PBE+D3(BJ) gives NbWMoS6 (space group Cm) a density of electronic states g(E) within roughly 0.2 eV on either side of the Fermi level of 0.339 states/eV per atom.

WC gives Nb2C (space group P-3m1) (+1% biaxial strain in the (0001) plane) a density of electronic states g(E) within roughly 0.2 eV on either side of the Fermi level of 0.507 states/eV per atom.

PBE gives Pt3NiAl4 (space group R3) (remark: doubtful) a density of electronic states g(E) within roughly 0.2 eV on either side of the Fermi level of 0.195 states/eV per atom.

PBEsol predicts that WNbO4 (space group Cmmm) has a density of electronic states g(E) within roughly 0.2 eV on either side of the Fermi level of 0.472 states/eV per atom.

WC predicts that LiCrRu2 (space group Fm-3m) (-0.5% isotropic strain within the (001) plane) has a density of electronic states g(E) within roughly 0.2 eV on either side of the Fermi level of 0.813 states/eV per atom and an average Fermi velocity of 3.474 10⁵ m/s.

revTPSS gives Cs2ZrPCl (space group P-6m2) a density of electronic states g(E) within roughly 0.2 eV on either side of the Fermi level of 1.035 states/eV per atom.

LDA predicts that TiNbCN (space group R3m) has a density of electronic states g(E) within roughly 0.2 eV on either side of the Fermi level of 0.350 states/eV per atom and an average Fermi velocity of 6.176 10⁵ m/s.

LDA (VWN) predicts that L10 FePt (space group P4/mmm) has a density of electronic states g(E) within roughly 0.2 eV on either side of the Fermi level of 0.680 states/eV per atom, a spin polarization around the Fermi energy of -30.46 % and a maximum spin magnetic moment on a single atom of 2.777 μB. When it is measured, the ordered moment is 2.8 μB (for Fe, by neutron diffraction, on a bulk sample).